Sr2AlInSn3 (space group C2/m, #12), 2 + 2 superlattice by GGA-PBEsol => density of states within about 0.4 eV of the Fermi level 0.405 states/eV per atom
NaAgCdSeS (space group P3m1), 1 + 1 superlattice by PET-OMAD-S (machine-learned potential) => shear modulus (Hill average) 13.14 GPa, Young's modulus (Hill average) 35.20 GPa, elastic constant C11 70.35 GPa, elastic constant C12 41.71 GPa, elastic constant C13 20.18 GPa, elastic constant C33 43.71 GPa
CoNi4Ir7 (space group Cmmm) by r2SCAN meta-GGA => density of states within about 0.4 eV of the Fermi level 1.301 states/eV per atom
LaAlTeSe (space group Pm, #6), 3 + 3 superlattice by r2SCAN meta-GGA => bulk modulus 54 GPa
Cu2SnBi (space group P-6m2, #187) by PET-MAD-S 1.6 (machine-learned potential) => formation energy 0.1 eV/atom
Fe2Co4ZnSi (space group P4/mmm), 1 + 1 superlattice by GGA-PBEsol => density of states within about 0.4 eV of the Fermi level 0.547 states/eV per atom, spin polarisation near the Fermi level -19.53 %, largest spin moment on one atom 2.742 μB, magnetocrystalline anisotropy (positive for an easy axis) -0.002 meV/atom, magnetocrystalline anisotropy per volume (positive for an easy axis) -0.023 MJ/m³, orbital moment of the most magnetic element 0.049 μB
IrSnSe (space group P21/c) by GGA-PBEsol => formation energy -0.4 eV/atom
Cu3FeSe4 (space group P-43m) by r2SCAN meta-GGA => volume 21 Å³/atom
ZrTiSi2O8 (space group I-4m2, #119), 1 + 1 superlattice by GGA-PBEsol (remark: doubtful) => electron effective mass 3.40 m_e
Ga4TeSeS2 (space group P3m1, #156), 1 + 1 superlattice by PET-OMat-S+D3(BJ) (machine-learned potential) => bulk modulus 31 GPa
MnCo3Al4 (space group P4/mmm, #123) by DFT-LDA => formation energy -0.6 eV/atom
SnGeO4 (space group Cmmm, #65) by mBJ => calculated band gap 3.1 eV
CaMgSbI, free-standing 2D crystal, two layers, parallel, I over Sb by HSE06+D3 => electron affinity 3.5 eV
FeIr4ZnGa2 (space group P4/mmm, #123) by GGA-PBEsol => lattice constant a 4.243 Å, lattice constant c 5.993 Å, density 15.84 g/cm³, mean distance to the nearest neighbour 2.593 Å, mean distance from Ir to its 8 nearest neighbours 2.597 Å
TaNbNi3 (space group P21/m, #11), 2 + 2 superlattice by r2SCAN meta-GGA => mean distance from Ta to its 10 nearest neighbours 2.675 Å, mean distance from Nb to its 10 nearest neighbours 2.678 Å
KNaCu2Te2 (space group P-3m1) by GGA-PBEsol => formation energy -0.5 eV/atom
L12 TaRh3 by HSE06 hybrid DFT => volume 14 Å³/atom [measured: volume = 14.38 Å³/atom (diffraction)]
InS (space group Fm-3m) by HSE06 hybrid DFT => volume 22 Å³/atom [measured: InS (Pnnm): volume = 23.29 Å³/atom (diffraction)]
CoF2 (space group P42/mnm) by vdW-DF-cx => largest spin moment on one atom 2.667 μB [measured: ordered moment = 2.57 μB (for Co, at a low temperature)]
TiCoB3 (space group Cmcm, #63) by GGA-PBEsol => density of states within about 0.4 eV of the Fermi level 0.297 states/eV per atom
D022 niobium trialuminide by rSCAN => density of states within about 0.4 eV of the Fermi level 0.162 states/eV per atom